{"compound": "InI", "space_group": "Cmcm", "system": "at 1 GPa", "method": "GLLB-SC", "effective mass of electrons [m_0]": 0.20}
{"compound": "cubic rubidium sulfide", "system": "under 6 GPa pressure", "method": "r²SCAN+rVV10", "effective mass of electrons [m_0]": 0.35}
{"compound": "alpha-copper gallium oxide", "system": "+2.4% [0001] uniaxial strain", "method": "MS2", "effective mass of electrons [m_0]": 0.44}
{"compound": "AlB2N3", "space_group": "I-4m2, #119", "system": "+0.8% (001) biaxial strain", "method": "GGA-PBEsol", "remark": "doubtful", "effective mass of electrons [m_0]": 0.39}
{"compound": "InGaN2", "space_group": "P3m1, #156", "system": "+2.4% (0001) biaxial strain", "method": "GLLB-SC", "effective mass of electrons [m_0]": 0.09}
{"compound": "fluorite cadmium fluoride", "method": "r²SCAN", "effective mass of electrons [m_0]": 0.39, "observed": "electron mass 0.4 m_e"}
{"compound": "Ruddlesden-Popper barium orthostannate", "space_group": "I4/mmm, #139", "system": "-0.8% [001] uniaxial strain", "method": "optB88-vdW", "effective mass of electrons [m_0]": 0.37}
{"compound": "ScAlN2", "space_group": "P4/mmm, #123", "system": "-1% [110] uniaxial strain", "method": "DFT-LDA", "effective mass of electrons [m_0]": 0.19}
{"compound": "Ga2AlP2Sb", "space_group": "I-4m2", "system": "on the lattice of Ga2AlP2As", "method": "r²SCAN", "effective mass of electrons [m_0]": 0.19}
{"compound": "PbF2", "space_group": "Fm-3m", "method": "GLLB-SC", "effective mass of electrons [m_0]": 0.74}
{"compound": "In2ScN3", "space_group": "P-3m1, #164", "method": "mBJ", "effective mass of electrons [m_0]": 0.23}
{"compound": "InAl2P2As", "space_group": "I-4m2, #119", "system": "constrained to the GaAl2P2As lattice", "method": "GGA-PBEsol", "effective mass of electrons [m_0]": 0.31}
{"compound": "Al3PSb2", "space_group": "I-4m2, #119", "system": "shear strain of +2.25% between the [001] and [100] directions", "method": "revPBE+D3(BJ)", "effective mass of electrons [m_0]": 0.18}
{"compound": "B4 magnesium selenide", "system": "+1% (0001) biaxial strain", "method": "GGA-PBE", "effective mass of electrons [m_0]": 0.20}
{"compound": "wurtzite indium phosphide", "method": "GLLB-SC", "effective mass of electrons [m_0]": 0.09, "observed": "InP (P63mc): electron mass 0.078 m_e (nanostructure, along c, magneto-photoluminescence up to 29 T)"}
{"compound": "Pb3CdSe4", "space_group": "R-3m, #166", "method": "GGA-PBEsol", "effective mass of electrons [m_0]": 0.12}
{"compound": "alpha-germanium telluride", "space_group": "R3m, #160", "system": "+1.6% equibiaxial strain in (0001), other strain components zero", "method": "GGA-PBEsol", "effective mass of electrons [m_0]": 0.28}
{"compound": "NaI", "space_group": "Fm-3m", "system": "at 1 GPa", "method": "DFT-LDA", "effective mass of electrons [m_0]": 0.25}
{"compound": "AlB2N2P", "space_group": "I-4m2", "method": "GGA-PBEsol", "effective mass of electrons [m_0]": 0.33}
{"compound": "AlBNP", "space_group": "P3m1, #156", "system": "+0.5% [11-20] uniaxial strain", "method": "GGA-PBEsol", "effective mass of electrons [m_0]": 0.42}
{"compound": "SrMg2N2", "space_group": "P-3m1", "system": "+0.8% biaxial strain in the (0001) plane", "method": "GGA-PBEsol", "effective mass of electrons [m_0]": 0.19}
{"compound": "Ga2AlPAs2", "space_group": "I-4m2, #119", "method": "rSCAN", "remark": "doubtful", "effective mass of electrons [m_0]": 0.11}
{"compound": "Al3PAs2", "space_group": "P3m1, #156", "system": "+1% (10-10) biaxial strain", "method": "DFT-LDA", "effective mass of electrons [m_0]": 0.33}
{"compound": "barium oxide", "space_group": "Fm-3m, #225", "system": "constrained to the SrO lattice", "method": "GGA-PBE", "effective mass of electrons [m_0]": 0.45, "observed": "unstrained BaO (phase not stated): electron mass 0.59 m_e (600 K, Hall mobility)"}
{"compound": "antifluorite lithium selenide", "space_group": "Fm-3m, #225", "system": "+1.5% equibiaxial strain in (001), other strain components zero", "method": "DFT-LDA", "effective mass of electrons [m_0]": 0.37}
{"compound": "ScAl2N3", "space_group": "I-4m2", "method": "r²SCAN", "effective mass of electrons [m_0]": 0.49}
{"compound": "sphalerite-type cadmium selenide", "method": "TPSS", "effective mass of electrons [m_0]": 0.07, "observed": "CdSe (F-43m): electron mass 0.119 m_e (film, doped, 10.5 nm, 4.2 K, cyclotron resonance)"}
{"compound": "aluminum arsenide", "system": "+0.5% [001] uniaxial strain", "method": "PBE+D3(BJ)", "remark": "doubtful", "effective mass of electrons [m_0]": 0.31, "observed": "unstrained AlAs (F-43m): electron mass 0.71 m_e (density-of-states, X minimum)"}
{"compound": "B4P3N", "space_group": "Cm, #8", "method": "GFN1-xTB (tight binding)", "effective mass of electrons [m_0]": 0.63}
{"compound": "potassium telluride", "space_group": "Fm-3m, #225", "system": "+2% [001] uniaxial strain", "method": "PW91", "effective mass of electrons [m_0]": 0.30}
{"compound": "antifluorite sodium sulfide", "method": "GGA-PBEsol", "effective mass of electrons [m_0]": 0.28}
{"compound": "K4ZnAs2", "space_group": "R-3m, #166", "system": "under 0.5 GPa pressure", "method": "r²SCAN", "effective mass of electrons [m_0]": 0.27}